compound, symmetry, case, theory, remark, result, experiment
tetragonal SnGa6ZnN8, P-42m, constrained to the ZnAl6SnN8 lattice, HSE, -, calculated band gap 2.47 eV, -
2H-TaSe2, P63/mmc, "ε_[1-100] = +0.8%, uniaxial", r2SCAN+D3(BJ), -, "density of states within about 0.2 eV of the Fermi level 0.784 states/eV per atom; energy relative to the unstrained cell 0.644 meV/atom; uniaxial stress, positive in tension 1.173 GPa", -
monoclinic AuNaS2, C2/m, -, r²SCAN, doubtful: it includes the strain energy of another functional's geometry, formation energy -0.61 eV per atom, -
monoclinic AlAsSe3, C2/m, -, MACE-MPA-0+D3(BJ) (machine-learned potential), -, formation energy -0.43 eV per atom, -
Cd4Hg2S3TeSe2, Cm, "-3.6% biaxial strain in the (001) plane, other dimensions held", SevenNet-0 (machine-learned potential), -, "energy relative to the unstrained cell 24.77 meV/atom; mean in-plane stress, positive in tension -4.035 GPa", -
wurtzite ZnTe, P63mc, +2.4% shear strain between [11-20] and [0001], MACE-MPA-0 (machine-learned potential), -, energy relative to the unstrained cell 0.956 meV/atom; shear stress 0.425 GPa, -
tetragonal HgSe, P42/mnm, constrained to the HgS lattice, r²SCAN, -, calculated band gap 0.00 eV, unstrained HgSe (F-43m): band gap = 0.0 eV (zero-gap material)
orthorhombic NaGeNO, Pmmn, -, r²SCAN, -, volume 10.2 Å³ per atom, -
orthorhombic Al3P2As, C222, -, MN12-L, -, hole mass (harmonic mean over directions) 0.375 m_e, -
monoclinic GaNaAs, C2/m, at 1.5 GPa, HSE12, without LO-TO splitting, highest zone-center phonon 278 cm⁻¹, -
MgAs2, I4122, -, GGA-PBEsol, -, elastic constant C13 31.35 GPa; elastic constant C33 85.55 GPa; elastic constant C44 22.45 GPa; Poisson's ratio (Hill average) 0.325, -
tetragonal Sn3CuBa, I4mm, -, r²SCAN, -, resistivity from phonons at 300 K (in the basal plane) 12.18 μΩ cm; resistivity from phonons at 300 K (along c) 78.11 μΩ cm; electron-phonon coupling constant λ 0.303; electrons' mean free path at 300 K 13.86 nm, -
tetragonal Y2NBi, P4/nmm, -, r²SCAN, -, volume 23.4 Å³ per atom, -
cubic TlNaFr2F6, Fm-3m, -, mTASK, -, electron effective mass 1.29 electron masses, -
orthorhombic ordered Al0.25In0.75OCl, Fmm2, -, DD-RSH-CAM, -, calculated band gap 6.14 eV, -
tetragonal CuKC2, P4/mmm, -, r²SCAN, without LO-TO splitting, highest zone-center phonon 1992 cm⁻¹, "CuKC2 (P42/mmc): highest zone-centre phonon = 1959 cm⁻¹ (powder, Raman)"
orthorhombic NiCoB2, Amm2, -, r²SCAN, without LO-TO splitting, highest zone-center phonon 764 cm⁻¹, -
half-Heusler PtMgSb, F-43m, -, DFT-LDA, -, volume 20.0 Å³ per atom, -
monoclinic VAg2PO6, C2/m, at 6 GPa, r²SCAN, -, longest distance from P to its first shell of neighbours 1.539 Å; change in volume -6.813 %, -
orthorhombic VCdCu2S2Se2, Fmm2, -, r²SCAN, -, lowest optical phonon at the zone centre (negative if imaginary) 56.82 cm⁻¹, -
monoclinic Al2Mo3Ti2Ta, C2, -, GGA-PBEsol, -, lowest optical phonon at the zone centre (negative if imaginary) 84.91 cm⁻¹, -
cubic AgNaK2F6, Fm-3m, constrained to the K2NaCuF6 lattice, r²SCAN, -, mean distance to the nearest neighbour 2.204 Å; mean distance from the Ag site to its 6 nearest neighbours 2.026 Å, -
cubic AlNiAgMg, F-43m, -, PET-OMat-S (machine-learned potential), -, bulk modulus 100 GPa, -
MgYScIn, F-43m, -, SG4, -, elastic constant C44 62.88 GPa; Poisson's ratio (Hill average) 0.273, -
tetragonal InPS4, I-4, "ε_[001] = +1%, uniaxial", HSE06+BSE, -, binding energy of the lowest direct exciton 0.387 eV; refractive index at 589 nm with excitons 2.578, "unstrained InPS4 (I-4): refractive index = 2.5125 (at 508.6 nm, along c)"
trigonal Ge2Si, P3m1, -, HSE, -, calculated band gap 1.10 eV, -
L12 Fe3Ge, -, -, r2SCAN+SOC, -, magnetic moment 1.95 μB per atom, "saturation moment per atom = 1.65 μB (cubic L1_2 (ε1), 0 K)"
RbLiCd3O4, Cm, -, r²SCAN, -, volume 15.5 Å³ per atom, -
trigonal In3Na3SeS5, P31m, at 2 GPa, PET-OMAD-S (machine-learned potential), without LO-TO splitting, highest zone-center phonon 282 cm⁻¹, -
TiTa2W5, I4/mmm, -, WC, doubtful: it includes the strain energy of another functional's geometry, formation energy -0.07 eV per atom, -
cubic WNaCs2F6, Fm-3m, -, r2SCAN-L, -, volume 17.0 Å³ per atom, -
cubic AuBiF6, Fm-3m, -, r²SCAN, "doubtful: a missing or small moment may come from starting with too little spin, or none", lowest optical phonon at the zone centre (negative if imaginary) 34.78 cm⁻¹, -